- AlTaO₄ (space group No. 8), lattice fixed to that of VTaO₄: DFT (PBEsol) computed band gap E_g 3.32 eV
- hexagonal GeSb4Te7 (space group P-3m1), -2% biaxial strain in the (0001) plane: rev-vdW-DF2 (remark: doubtful: the gap is so narrow that the bands may be crossed or inverted) computed band gap E_g 0.05 eV; vs experiment: GeSb4Te7 (amorphous): optical gap = 0.5 eV (film, optical transmission)
- WMoSe₄ (space group No. 51), +1% isotropic strain within the (001) plane: GW (G0W0@PBEsol) computed band gap E_g 1.14 eV; vs experiment: Mo0.5W0.5Se2 (monolayer, P63/mmc): optical gap = 1.57 eV (monolayer, 300 K, photoluminescence)
- SnSi3C4 (space group Amm2), -0.8% uniaxial strain along [100]: HSE06@PBE computed band gap E_g 1.59 eV
- Ag₂AlGaSe₄ (space group No. 82): PBE0@PBE computed band gap E_g 2.29 eV
- LiAsO3 (space group R-3c), +1.5% biaxial strain in the (0001) plane: RPBE computed band gap E_g 2.55 eV
- Ga₃InN₄ (space group No. 156): DFT (PBEsol) computed band gap E_g 0.68 eV; vs experiment: Ga3InN4 (alloy, P63mc): band gap = 2.55 eV (film, 105 nm, 295 K, optical transmission)
- In₄TeSeS₂ (space group No. 156): DFT (LDA) computed band gap E_g 0.00 eV
- alpha-BiNbO₄: HSE06@PBE computed band gap E_g 4.56 eV; vs experiment: band gap = 3.08 eV (powder, diffuse reflectance)
- LiNaO (space group P4/nmm), -0.8% biaxial strain in the (001) plane: PBE+D3(BJ) computed band gap E_g 3.59 eV
- WRuP₂ (space group No. 31): DFT (PBE) computed band gap E_g 0.00 eV
- HgSnS₂ (space group No. 99): HSE03 computed band gap E_g 0.00 eV